formula & symmetry & system & method & remark & result & experiment \\
\hline
orthorhombic Cu1 Ir1 Ti1 & Cmcm, no. 63 & - & r2SCAN+D3(BJ)-ATM & - & V/N 14.3 Å³/atom & - \\
rhombohedral Ba2 La1 Pt3 Sn3 & R32, no. 155 & - & MS-PBEl & doubtful: the cell and its end members may not have kept one structure & ΔE$_{mix}$ vs. P$\bar{6}$m2 BaPtSn and P$\bar{6}$m2 LaPtSn 45.96 meV atom⁻¹ & - \\
rhombohedral graphite (carbon) & R$\bar{3}$m, no. 166 & at 3 GPa & r2SCAN+rVV10 & - & V/N 8.2 Å³/atom & C (R-3m) at ambient pressure: volume = 8.74 Å³/atom (diffraction) \\
emplectite CuBiS$_2$ & - & -2.4% uniaxial strain along [001] & r2SCAN & - & strain energy E$_s$ 2.129 meV atom⁻¹; uniaxial normal stress (compression negative) -1.277 GPa & - \\
tetragonal Cu2 Ge1 Si1 Sr1 & I4mm, no. 107 & - & PBEsol & - & bulk modulus B 89 GPa & - \\
tetragonal Ni2 P1 Si1 Y1 & I4mm, no. 107 & - & r2SCAN & without LO-TO splitting & highest Γ-point phonon frequency 404 cm-1 & - \\
monoclinic Bi1 O3 Sc1 & Cc, no. 9 & +3% biaxial strain in the (100) plane, other dimensions held & PBEsol & - & mean in-plane stress (negative in compression) 5.804 GPa & - \\
hexagonal As1 Ni1 V1 & P$\bar{6}$2m, no. 189 & - & r2SCAN & - & theoretical density 7.999 g/cm³; mean distance to the closest neighbouring atom 2.355 Å; unit-cell parameter a 5.990 Å; cell length c 3.698 Å; average nearest-neighbor distance at the 15-coordinate V site 2.811 Å & - \\
cubic Li3 Tl1 & Fm$\bar{3}$m, no. 225 & - & PBEsol+SOC & - & theoretical E$_g$ 0.00 eV & - \\
hexagonal iridium monoboride & P$\bar{6}$m2, no. 187 & - & RPA@r2SCAN & doubtful: it includes the strain energy of another functional's geometry & formation energy -0.14 eV/atom & - \\
CuC2NH2Br & P-1 & -1.2% biaxial strain in the (010) plane & rVV10 & without LO-TO splitting & highest Γ-point phonon frequency 3110 cm-1 & - \\
orthorhombic Hf3 Sn2 Ti1 Zr2 & Fmmm, no. 69 & - & PET-OMat-S (machine-learned potential) & - & bulk modulus B 102 GPa & - \\
tetragonal Ag2 Mg1 Se4 Sn1 & I$\bar{4}$2m, no. 121 & +1% biaxial strain in the (100) plane, other dimensions held & HSE06 & - & theoretical E$_g$ 1.03 eV & - \\
rhombohedral Cl6 Ge1 K2 Zn1 & R3, no. 146 & - & PBEsol & - & lowest optical phonon frequency at Γ (imaginary shown as negative) 35.10 cm-1; average ε$_∞$ 2.759; orientationally averaged refractive index in the long-wavelength limit 1.661; linear birefringence (e-ray index minus o-ray index) -0.077 & - \\
orthorhombic C1 Nb2 Zr1 & Cmmm, no. 65 & - & PBEsol & - & lowest optical phonon frequency at Γ (imaginary shown as negative) 125.5 cm-1 & - \\
tetragonal Ag1 Cu1 In2 Te4 & I$\bar{4}$2m, no. 121 & +2% biaxial strain in the (001) plane & HSE06 & - & V/N 32.7 Å³/atom & - \\